- BaNiSn2Ge in I4mm, #107: r²SCAN volume 23.7 Å3/atom
- Mg2NiN2 in C2/m, #12: HSE volume 12.2 Å3/atom
- SnZn4Se5 in Imm2, #44, ε_biax = +0.5% in the (001) plane: r²SCAN volume 25.2 Å3/atom
- AgSnSb2 in Cmmm, #65: GGA-PBEsol volume 25.4 Å3/atom
- GaBAsSb in I212121, #24: GGA-PBEsol volume 20.0 Å3/atom
- RbCd5 in P6/mmm, #191: rev-vdW-DF2 volume 28.3 Å3/atom
- Y10PN in P2/m, #10: PET-OMAD-S (machine-learned potential) volume 27.6 Å3/atom
- Sr4PN3 in Cm, #8: r²SCAN volume 24.8 Å3/atom
- Hf2Zr4B3C in C2: HSE volume 16.5 Å3/atom
- NiAs-type AlAs in P63/mmc, +2% uniaxial strain along [0001]: HSE volume 18.2 Å3/atom [lab value: unstrained AlAs (F-43m): volume 22.67 Å³/atom (diffraction)]
- MgAg2SiS4 in P-42m, #111: r²SCAN volume 21.6 Å3/atom
- Sn3As2SeS5 in P1, #1, ε_biax = +0.5% in the (010) plane: GGA-PBEsol volume 25.0 Å3/atom